Calculated properties

With r²SCAN, we obtain for Hf2AsP [P63/mmc, no. 194] a bulk resistivity at room temperature of 25 μΩ·cm.

Calculations on L12 ScRh3 with r²SCAN yield a bulk resistivity at room temperature of 14 μΩ·cm.

Calculations on Ti3Mn2Pt [P4/mmm, no. 123] with r²SCAN yield a bulk resistivity at room temperature of 12 μΩ·cm.

With PBEsol+SOC, we obtain for HfCuSn [P63mc, no. 186] a bulk resistivity at room temperature of 36 μΩ·cm.

Calculations on hafnium dodecaboride (HfB12) [Fm-3m, no. 225] with r²SCAN yield a bulk resistivity at room temperature of 29 μΩ·cm.

With r²SCAN, we obtain for NiPdSi [P-62m, no. 189] a bulk resistivity at room temperature of 18 μΩ·cm.

Calculations on LaAuGe [P63mc] with r²SCAN yield a bulk resistivity at room temperature of 110 μΩ·cm.

Calculations on HoIrSn [P-62m, no. 189] with r²SCAN yield a bulk resistivity at room temperature of 55 μΩ·cm.

Measurements on PdTe2 (P-3m1) find a resistivity of 23 μΩ cm (single crystal, 295 K, electrical transport). Calculations on palladium ditelluride (PdTe2) [P-3m1, no. 164] with PBEsol+SOC yield a bulk resistivity at room temperature of 21 μΩ·cm.

With r²SCAN, we obtain for MoAl5 [P6322, no. 182] a bulk resistivity at room temperature of 12 μΩ·cm.

Calculations on Sc5MgZn6 [Immm] with r²SCAN yield a bulk resistivity at room temperature of 33 μΩ·cm.

With PBEsol, we obtain for MnCoAl2 [P4/mmm, no. 123] a bulk resistivity at room temperature of 10 μΩ·cm.

With r²SCAN, we obtain for Ti3Ni20B6 [Fm-3m] a bulk resistivity at room temperature of 45 μΩ·cm.

Calculations on Co4Al3Si [P4/mmm, no. 123] with PBEsol yield a bulk resistivity at room temperature of 7 μΩ·cm.

With PBEsol, we obtain for Co2CrGa Heusler alloy a bulk resistivity at room temperature of 50 μΩ·cm.

With PBEsol, we obtain for Fe15Pd [Pm-3m, no. 221] a bulk resistivity at room temperature of 12 μΩ·cm.

Calculations on Sr2Au3ZnGe4 [P-4m2, no. 115] with PBEsol+SOC yield a bulk resistivity at room temperature of 32 μΩ·cm.

With PBEsol+SOC, we obtain for Ca2Pt3Si [R-3m, no. 166] a bulk resistivity at room temperature of 28 μΩ·cm.

With r²SCAN, we obtain for MgRhB [P6222, no. 180] a bulk resistivity at room temperature of 130 μΩ·cm.

With r²SCAN, we obtain for Y6Mg5In [Cmmm, no. 65] a bulk resistivity at room temperature of 48 μΩ·cm.

Calculations on HfZr2N3 [P-3m1, no. 164] with PBEsol+SOC yield a bulk resistivity at room temperature of 12 μΩ·cm.

Experimentally, YB4 (P4/mbm) has a resistivity of 29 μΩ cm (tetragonal). Calculations on yttrium tetraboride (YB4) [P4/mbm, no. 127] with r²SCAN yield a bulk resistivity at room temperature of 19 μΩ·cm.

Experimentally, Ir (Fm-3m) has a resistivity of 5.3 μΩ cm (fcc, 273 K). With PBEsol+SOC, we obtain for iridium (Ir) a bulk resistivity at room temperature of 5 μΩ·cm.

Calculations on SnTa3S6 [P63/mcm, no. 193] with r²SCAN yield a bulk resistivity at room temperature of 71 μΩ·cm.